Calculations on Y2NiWO7 (No. 74) with r2SCAN meta-GGA yield an atomic volume of 12.1 Å³ per atom.
Calculations on chalcopyrite MgSiP2 (I-42d) with r2SCANh yield an atomic volume of 20.8 Å³ per atom. In the lab, it shows a volume of 20.65 Å³/atom (diffraction).
Calculations on BaSrVO4 (Cc) with r2SCAN+U yield an atomic volume of 16.9 Å³ per atom.
Calculations on Sc3Ta2N6 (C2/m) with r2SCAN meta-GGA yield an atomic volume of 11.6 Å³ per atom.
With r2SCAN meta-GGA, we obtain for NaGa2Bi2 (P63/mmc) an atomic volume of 30.1 Å³ per atom.
Calculations on TlFeF4 (No. 88) with DFT (PBE) yield an atomic volume of 19.4 Å³ per atom.
With r2SCAN+rVV10, we obtain for barium monoferrite (BaFe2O4) (No. 182) an atomic volume of 15.8 Å³ per atom. Experiment gives BaFe2O4 (Cmc21) a volume of 15.47 Å³/atom (diffraction).
Calculations on K3Mg2F7 (No. 139) with PBE0 yield an atomic volume of 14.1 Å³ per atom.